DFT results

YAcSe3 in Cmcm | HSE06 | calculated smallest direct gap: 1.88 eV | calculated electronic band gap E_g with SOC included: 1.29 eV
Ni2Pt3Au2 in I4/mmm, (001) surface, slab: large | RPBE | RPBE-calculated hydrogen adsorption energy ΔE_H*: 0.16 eV | CO adsorption energy (RPBE): -0.24 eV | E_ads(H) − E_ads(CO) (RPBE): 0.40 eV
GdAg8Ga7O8S8 in P1 | r2SCAN (remark: the magnetic order is undecided) | largest local moment: 6.83 μ_B | magnetisation μ_0M: 0.14 T | magnetic energy difference ΔE = E_other − E_FM (lowest-energy other order): 0.0 meV per magnetic atom
cubic double perovskite Ba2CaMoO6 | the study of doping limits (r2SCAN, against HSE06's band edges) | n-type dopability limit below the conduction-band minimum (CBM): -0.87 eV
Rb3CuO2 in P4_12_12 | r2SCAN+rVV10 | volume per atom: 23 Å3/atom; vs expt.: Rb3CuO2 (P21/c): volume = 23.79 Å³/atom (diffraction)
AcSi2(11-20) in P6/mmm | r2SCAN+rVV10 | work function: 3.3 eV
CsBaAu3 in Pmmn | r2SCAN | density: 9.40 g/cm³ | decomposition energy ΔE_d (compound minus competing phases): 88 meV per atom | E_coh: 3.13 eV atom⁻¹ | N(E_F): 0.37 per eV per atom
NiPd2Te4 in C2/m | r2SCAN | density: 8.34 g/cm³ | decomposition energy ΔE_d (compound minus competing phases): 34 meV per atom | E_coh: 3.41 eV atom⁻¹ | N(E_F): 0.48 per eV per atom
MgSnF6 in R-3 | r2SCAN | shear modulus: 31 GPa | Young's modulus E: 63 GPa
Mn5FeCr6N12 in Cm | r2SCAN | calculated band gap: 0.0 eV
NaLiSiB3 in R-3m | r2SCAN | volume per atom: 14 Å3/atom
SrCo2O4 in P2_1/m | r2SCAN+U | density: 5.79 g/cm³ | decomposition energy ΔE_d (compound minus competing phases): 53 meV per atom
RuNb38O39 in Pmmm | r2SCAN | shear modulus: 154 GPa | Young's modulus E: 385 GPa
cubic calcium metagermanate perovskite | r2SCAN+rVV10 | bulk modulus B_0: 211 GPa; vs expt.: CaGeO3 (orthorhombic GdFeO3-type perovskite, Pnma): bulk modulus = 198 GPa (ceramic, ultrasonic measurement)
Th2C in R-3m | r2SCAN+D4 | bulk modulus B_0: 59 GPa
Ti3V5Co8Cu3Si8 in Pmm2, (101) surface, no spin | r2SCAN | E_surf: 2.2 J m⁻²
InGa15As16(11-20) in P3m1 | r2SCAN | E_surf: 0.6 J m⁻²
Ba5Bi2O2 in P4/mmm | r2SCAN+rVV10 | density: 6.19 g/cm³ | decomposition energy ΔE_d (compound minus competing phases): 42 meV per atom | E_coh: 4.37 eV atom⁻¹
K2SnO3 in Pnma | HSE06 | calculated smallest direct gap: 3.99 eV
La3In2Se5 in Cmmm | rev-vdW-DF2 | calculated band gap: 0.0 eV
Li3BiZn2O6 in P3112, neutral O vacancy, O-rich | r2SCAN+rVV10 | E_form: 2.2 eV
zinc phosphorus trisulfide in R-3 | optB86b-vdW | ΔH_f: -0.5 eV atom⁻¹
CuAsTe(011) in Pnma | r2SCAN | E_surf: 0.3 J m⁻²
KSc2Hf3B8O2 in P-3m1 | r2SCAN | net magnetic moment μ: 0.0 μB/atom
CsAlS3 in P2_1/c | r2SCAN+rVV10 | ΔH_f: -1.2 eV atom⁻¹
lutetium oxyselenide in P-3m1, nitrogen-for-oxygen substitution (NO) | the study of a defect (r2SCAN+rVV10, against HSE06's band edges, with one trapped carrier's self-interaction removed) | E_f(defect) at E_F = (E_V + E_C)/2 for the most favorable chemical potentials: 0.26 eV
Ag2Cu2Te3I2 in P-3m1 | r2SCAN+rVV10 | net magnetic moment μ: 0.0 μB/atom
Sr2TaN3 in C2/c | r2SCAN | bulk modulus B_0: 76 GPa
BaRh2Sb2 in P4/nmm | r2SCAN+rVV10 | volume per atom: 23 Å3/atom
fluorite-type MgF2 in Fm-3m | r2SCAN+rVV10 | net magnetic moment μ: 0.0 μB/atom
CuHgTeBr in Pmma, interstitial H | the study of a defect (r2SCAN, against HSE06's band edges) | E_f(defect) at E_F = (E_V + E_C)/2 for the most favorable chemical potentials: 1.22 eV
MnCo5Pt4 in P2_1/m | r2SCAN | largest local moment: 3.73 μ_B | magnetisation μ_0M: 1.32 T | magnitude of the spin polarization at the Fermi level: 37 % | magnetic energy difference ΔE = E_other − E_FM (lowest-energy other order): 20 meV per magnetic atom